Computed values

compound, symmetry, system, method, remark, result, measured
K2ZnCdSTe2, Cm, -, evGW@r²SCAN, -, theoretical bandgap 3.25 eV, -
orthorhombic perovskite PbSrO3, -, -, r²SCAN, -, maximum zone-centre vibrational frequency of the computational cell 598.5 cm-1, -
ScRhNiZn, F-43m, -, GGA-PBEsol, -, mean Fermi speed 3.425 10⁵ m/s; Hill shear modulus 36.93 GPa; aggregate Young's modulus Y (VRH) 102.7 GPa; elastic stiffness constant C11 171.1 GPa; elastic stiffness constant C12 148.8 GPa; elastic stiffness constant C44 77.42 GPa, -
Co2Ti2Dy, Fmmm, -, MACE-MPA-0 (machine-learned potential), -, average volume per atom 17.1 Å³ per atom, -
Ga3PtTa2, R-3m, -, r²SCAN, -, wavenumber of the lowest-lying optical phonon at the Brillouin zone centre (negative if imaginary) 32.72 cm-1, -
Nb3TiSi8, Cm, -, MACE-MPA-0 (machine-learned potential), -, incompressibility 168 GPa, -
NiRhLaCa, Amm2, -, r²SCAN, -, wavenumber of the lowest-lying optical phonon at the Brillouin zone centre (negative if imaginary) 74.90 cm-1, -
W5MoNb6, Imm2, -, r²SCAN, -, N(E) within ~0.4 eV of EF 0.702 states/eV per atom; maximum zone-centre vibrational frequency of the computational cell 254.5 cm-1; mixing energy relative to NbW and NbMo in the Fd-3m structure -0.075 meV atom⁻¹, -
Pd5Ti3, P4/mmm, +1.6% biaxial strain in the (110) plane, HSE, -, strain-induced change in total energy 7.402 meV atom⁻¹; avg. in-plane stress (+ = tension) 4.635 GPa, -
Pb3SnS3Se, Pmmm, -, GGA-PBEsol, -, enthalpy of formation -0.52 eV per atom, -
CsCl-type PdLi, -, "+3% biaxial strain in the (111) plane, other dimensions held", PET-MAD-S 1.6 (machine-learned potential), -, wavenumber of the lowest-lying optical phonon at the Brillouin zone centre (negative if imaginary) 338.9 cm-1, -
Pb3ZnS3Te, R3m, -, HSE, -, wavenumber of the lowest-lying optical phonon at the Brillouin zone centre (negative if imaginary) 33.71 cm-1, -
ilmenite-type SnMnO3, -, -, SevenNet-l3i5 (machine-learned potential), not the ground state, average volume per atom 12.6 Å³ per atom, volume = 12.02 Å³/atom (diffraction)
Al3InAsP3, R3m, -, HSE12, -, theoretical bandgap 2.15 eV, -
TaZnNO2, I4/mcm, -, r²SCAN, -, density 8.542 g/cm^3; average nearest-neighbor distance 2.068 Å; a 5.312 Å; cell length c 8.056 Å; mean Zn–neighbor distance (8 nearest neighbors) 2.505 Å, -
Cd2Ca2KAs3, R-3m, -, SevenNet-l3i5 (machine-learned potential), -, Hill shear modulus 16.48 GPa; aggregate Young's modulus Y (VRH) 41.10 GPa; elastic stiffness constant C11 67.21 GPa; elastic stiffness constant C12 24.03 GPa; elastic stiffness constant C13 11.95 GPa; elastic stiffness constant C33 33.06 GPa, -
Cr2Se3S, Cm, -, TASK, "doubtful: the cells may be in different spin or electronic states, so their differences needn't come from the stated change", magnetization M 0.67 μ_B/atom, -
GaCoGe, P4/nmm, -, r²SCAN, -, N(E) within ~0.4 eV of EF 0.346 states/eV per atom; spin polarisation in the vicinity of the Fermi level 9.63 %; maximum site-projected spin moment 0.731 μ_B, -
Ag4SrSb2, R-3m, +2% uniaxial strain along [11-20], PET-OMat-S (machine-learned potential), -, wavenumber of the lowest-lying optical phonon at the Brillouin zone centre (negative if imaginary) 38.13 cm-1, -
InNiGe, F-43m, -, PET-OMat-S (machine-learned potential), -, Hill shear modulus 26.07 GPa; aggregate Young's modulus Y (VRH) 71.72 GPa; elastic stiffness constant C11 136.0 GPa; elastic stiffness constant C12 76.10 GPa; elastic stiffness constant C44 23.76 GPa; Voigt-Reuss-Hill Poisson ratio ν_VRH 0.376, -
NbBiBa2O6, R-3, -, optB88-vdW, -, average volume per atom 16.2 Å³ per atom, -
scheelite-type ScVO4, I41/a, -, r²SCAN, -, average volume per atom 10.5 Å³ per atom, ScVO4 (I41/amd): volume = 11.72 Å³/atom (diffraction)
Mo5Ti, P4/mmm, -, r²SCAN, -, ρ(300 K) 6.0 uOhm cm, -
Mg3BeN2O, P4/mmm, -, GGA-PBEsol, -, enthalpy of formation -1.38 eV per atom, -